NbTi3O8 (P2/m), +2% biaxial strain in the (010) plane by PBEsol (remark: doubtful) → DOS within ~0.4 eV of E$_{F}$ 0.299 states/eV per atom
MgZn$_{5}$O$_{6}$ (P3m1), (0001)-plane biaxial strain: +2% by PET-OMat-S (machine-learned potential) → atomic volume 12.6 Å³/atom
ZrW3C4 (R-3m) by vdW-DF → atomic volume 11.4 Å³/atom
cubic CdS (F-43m), -3% [001] uniaxial strain by GW (G₀W₀@PBE) → computed E$_{g}$ (direct) 1.856 eV; vs expt.: unstrained CdS (sphalerite, F-43m): band gap 2.42 eV (298 K)
ordered Hg$_{0.5}$Zn$_{0.5}$S$_{0.5}$Se$_{0.5}$ (R3m) by LDA → atomic volume 22.4 Å³/atom
TiS$_{2}$ (P-3m1), (0001)-plane biaxial strain: +3% by LDA → atomic volume 18.2 Å³/atom; vs expt.: unstrained TiS2 (P-3m1): volume 19.14 Å³/atom (diffraction)
BaAl2HfO6 (P4/mmm) by HSE06@PBE → computed E$_{g}$ (direct) 4.381 eV
alpha-alane (AlH$_{3}$), under an applied pressure of 3 GPa by PET-MAD-S 1.6+D3(BJ) (machine-learned potential) → atomic volume 7.5 Å³/atom; vs expt.: AlH3 (Pnnm) at ambient pressure: volume 9.52 Å³/atom (293 K, diffraction)
SrZrV2O8 (C2/m) by r2SCAN → largest local magnetic moment (spin contribution) 0.000 Bohr magnetons
ordered AlP$_{0.25}$As$_{0.75}$ (Cm), in the Ga$_{4}$PAs$_{3}$ lattice by PBE → mean distance to the closest neighbouring atom 2.439 angstrom, avg. NN distance at the Al site (4 neighbors) 2.462 angstrom
Hg$_{3}$S$_{2}$Se (I-4m2) by PBEsol → bulk modulus B 57 GPa
CoNiCu$_{2}$ (Imm2), +1.5% [001] uniaxial strain by EAM (force field) → atomic volume 11.6 Å³/atom
ordered Ga$_{0.5}$Al$_{0.5}$N (P3m1), +2% equibiaxial strain in (0001), other strain components zero by GW (G₀W₀@PBE) → computed E$_{g}$ (direct) 3.975 eV
CsPt$_{2}$Se$_{3}$ (R-3m) by PBE → average electron effective mass 0.41 mₑ
PbSnHf2O6 (P4/mmm) by revTPSS (remark: doubtful) → average electron effective mass 0.25 mₑ
bcc Fe (Im-3m) by LDA → Θ$_{D}$ (elastic) 555.6 K; vs expt.: Debye temperature 470.2 K (calorimetric, low-temperature heat capacity)
LuCuPI (P3m1) by PET-OMat-S+D3(BJ) (machine-learned potential) → minimum optical phonon frequency ω$_{min}$ at the Γ point (imaginary modes negative) 21.64 cm⁻¹
Cd$_{2}$ZnCl$_{6}$ (P-3m1), +1.5% [11-20] uniaxial strain by r2SCAN+D3(BJ) → computed E$_{g}$ (direct) 4.303 eV
TiVO$_{4}$ (Cmmm), -1% [010] uniaxial strain by MACE-MPA-0 (machine-learned potential) → E(ε) − E(0) 0.934 meV/atom, uniaxial stress (tension positive) -2.866 GPa
TiGeN$_{2}$O (Cc) by r2SCAN → average electron effective mass 2.16 mₑ
VCoSi (F-43m) by PBE → atomic volume 13.2 Å³/atom; vs expt.: VCoSi (Pnma): volume 12.23 Å³/atom (293 K, diffraction)
SnGe$_{2}$Te$_{3}$ (I4/mmm) by PBE → atomic volume 29.5 Å³/atom
YScO3 (R-3c), at 4.5 GPa by optB88-vdW → computed E$_{g}$ (direct) 3.824 eV
Al$_{2}$NAs (P3m1) by WC → DOS within ~0.2 eV of E$_{F}$ 0.113 states/eV per atom